First-principles data

| crystal | symmetry | system | theory | remark | result | experiment |
|---|---|---|---|---|---|---|
| AgZn2GaO4 | Pmn21 | - | DD-RSH-CAM with spin-orbit coupling | - | computed electronic band gap 3.16 eV | - |
| (331) InP surface | - | - | DFT-r2SCAN | may be polar | surface energy σ 0.98 J/m² | InP (F-43m): surface energy 0.86 J/m² ((110) face, fracture surface energy) |
| Ca2InN | Cmcm, #63 | - | r2SCAN+rVV10 | - | density ρ 4.01 g/cm^3; energy above the convex hull of competing phases -10 meV/atom; crystal binding energy relative to isolated atoms 3.84 eV atom⁻¹; density of states at the Fermi energy 0.28 per eV per atom | Ca2InN (orthorhombic): density 3.915 g/cm³ (single crystal, 160 K, X-ray density from lattice parameters) |
| (100) Sr3Al2O6 surface | C2/c, #15 | - | DFT-r2SCAN | - | ionisation energy 4.81 eV | - |
| (111) IrO2 surface | Pa-3, #205 | - | RPBE | - | OH adsorption energy using the revised PBE functional of Hammer, Hansen and Nørskov 0.33 eV; E_ads(O) − E_ads(OH) (RPBE) 1.72 eV | - |
| K2S2O6 | P321 | - | DD-RSH-CAM | - | computed electronic band gap 10.30 eV | - |
| (001) RbNa3Li12Si4O16 surface | I4/m, #87 | alternate slab termination | DFT-r2SCAN | may be polar | surface energy σ 2.08 J/m² | - |
| FePt7N16 | R-3, #148 | - | DFT-HSE06 | - | computed electronic band gap 0.94 eV | - |
| (001) NbWNi6 surface | Pmm2, #25 | - | DFT-r2SCAN | on the second side of (001), S next to Ni, H to Ni and W | dissociative chemisorption energy of H2S with fragments on neighbouring sites at the r²SCAN level -2.27 eV | - |
| MgPd5S | P4/mmm, #123 | - | DFT-r2SCAN | - | magnetic moment per atom 0.00 μ_B/atom | - |
| (001) Ta4GeB surface | P4/nbm, #125 | - | DFT-r2SCAN | on (001), next to Ta | dissociative chemisorption energy of H2O with fragments on neighbouring sites at the r²SCAN level -2.54 eV | - |
| La2N | R-3m, #166 | - | r2SCAN+rVV10 | - | density ρ 6.17 g/cm^3; energy above the convex hull of competing phases 32 meV/atom; crystal binding energy relative to isolated atoms 5.46 eV atom⁻¹; density of states at the Fermi energy 0.48 per eV per atom | - |
| (01-11) Nb2C surface | P-3m1, #164 | - | the study of adsorption in BEEF-vdW (on RPBE's structures) | - | BEEF-vdW error estimate for E_ads(H) 0.07 eV; BEEF-vdW ensemble spread in ΔE_ads(OH) 0.28 eV; BEEF-vdW error estimate for the adsorption energy of H relative to that of OH 0.23 eV | - |
| HfGeO4 | I41/a | - | HSE06, of the electrons alone, at long wavelengths | - | birefringence 0.051; real part of the refractive index 2.029 | - |
| CaIn2O4 | Pnma, #62 | - | DFT-r2SCAN | - | elongation of the Wulff polyhedron 1.03; flatness of the crystal's equilibrium form 1.01; Wulff area ratio A_{hkl}/A_total for the dominant form 40 %; area-weighted mean surface energy from the Wulff construction 1.32 J/m²; energy of formation of a 5 nm nanocrystal -2.132 eV atom⁻¹; sphericity Ψ of the equilibrium particle shape 0.941 | - |
| Ba4Y2Cu6NiO15 | Cmmm | - | DFT-r2SCAN | - | largest atom-resolved magnetic moment 0.71 Bohr magnetons; spontaneous magnetization 0.00 T; modulus of the electron spin polarization P(E_F) 0.00 %; ferromagnetic stabilization energy relative to the lowest competing magnetic order -32 meV per magnetic atom | - |
| (0001) Ti6N surface | P-31m, #162 | - | DFT-r2SCAN | - | WF 4.57 eV | - |
| CdZn4S5 | P3m1 | - | DFT-r2SCAN | - | electronic dielectric permittivity ε_el (r2SCAN meta-GGA) 5.43 | Cd0.2Zn0.8S (alloy): electronic permittivity 5.1 (infrared reflection) |
| Cu2InAlTe4 | I-4, #82 | - | r2SCAN+rVV10 | - | density ρ 5.70 g/cm^3; energy above the convex hull of competing phases 2 meV/atom; crystal binding energy relative to isolated atoms 3.45 eV atom⁻¹ | - |
| NaY2NS2 | P-3m1, #164 | - | G0W0 from r2SCAN (with r2SCAN's spin-orbit coupling added) | - | computed G0W0+SOC direct band gap 3.21 eV; computed energy difference between the lowest direct and fundamental quasiparticle gaps (G₀W₀ including spin–orbit coupling) 0.79 eV | - |
| wurtz-kesterite Li2ZnSnS4 | - | - | DFT-HSE06 | - | computed minimum direct energy gap 3.36 eV; computed band-gap energy (incl. SOC) 3.35 eV | band gap 2.87 eV (powder, diffuse reflectance) |
| (011) AcSiSe3 surface | P2_1/c, #14 | - | r2SCAN+rVV10 | - | ionisation energy 5.18 eV | - |
| hardystonite (Ca2ZnSi2O7) | - | - | r2SCAN+rVV10, averaged at 300 K | - | average hole effective mass 3.92 m_e | - |
| ZrTi2Ge | P42/n | - | DFT-r2SCAN | - | magnetic moment per atom 0.00 μ_B/atom | - |
| (10-14) Ti2CN surface | R-3m, #166 | - | DFT-r2SCAN | - | DFT-r2SCAN adsorption energy of atomic hydrogen 0.089 eV | - |
| Ta4MoSb4 | I4/m, #87 | - | DFT-r2SCAN | - | formation energy from the elements -0.16 eV atom⁻¹ | - |
| LiAl7Ti8N16 | P-1, #2 | - | DFT-r2SCAN | - | formation energy from the elements -1.57 eV atom⁻¹ | - |
| NaAgCl4 | P2_1/c, #14 | - | r2SCAN+rVV10 | - | magnetic moment per atom 0.00 μ_B/atom | - |
| LaAu2 | Imma | (011) surface | DFT-PBEsol | - | surface energy σ 0.90 J/m² | - |
| Cs2Pd2Au | R-3m, #166 | - | DFT-r2SCAN | the magnetic order is undecided | largest atom-resolved magnetic moment 0.01 Bohr magnetons; spontaneous magnetization 0.01 T; modulus of the electron spin polarization P(E_F) 9 % | - |
| Na3ErV2O8 | P2_1/c, #14 | substitutional F impurity at the O site | the study of a defect in HSE06 (with r2SCAN's lattice and size correction) | 4f levels left out | HSE06 defect acceptor level above the VBM 4.34 eV; deepest defect level from the nearest band edge (HSE06) 2.17 eV; dopant donor level below the CBM (HSE06) 2.17 eV | - |
| Na4Sc3InSi8O24 | P2 | - | a fit to the RPA's screening (on r2SCAN's bands) | - | inverse range of the dielectric screening 1.41 Å⁻¹ | - |